Compound & Space group & Case & Functional & Remark & Result & experiment \\
\hline
BaZnGe & P63/mmc & - & PBE & - & formation enthalpy -0.5 eV atom⁻¹ & - \\
F₃Li & #180 & non-spin-polarized & PBE & - & theoretical minimum vertical gap between the valence and conduction bands 2.06 eV & - \\
BaPtGe2Sb & I4mm & - & r²SCAN & - & net magnetization 0.0 Bohr magnetons per atom & - \\
K₉Pb & #129 & - & r²SCAN & - & formation enthalpy 0.0 eV atom⁻¹ & - \\
I₆In₂Zr & #128 & - & r²SCAN+rVV10 & the crystal is unstable & reaction energy for release of solid iodine 0.97 eV per I atom & - \\
Na5LiSb2 & P4/nmm & - & r²SCAN+rVV10 & - & average volume per atom 24 A^3/atom & - \\
Au₂NpSi₂ & #139 & - & r²SCAN & - & average volume per atom 19 A^3/atom & volume = 18.44 Å³/atom (diffraction) \\
CrFeNi2 & I4/mmm & - & r²SCAN & - & net magnetization 0.0 Bohr magnetons per atom & - \\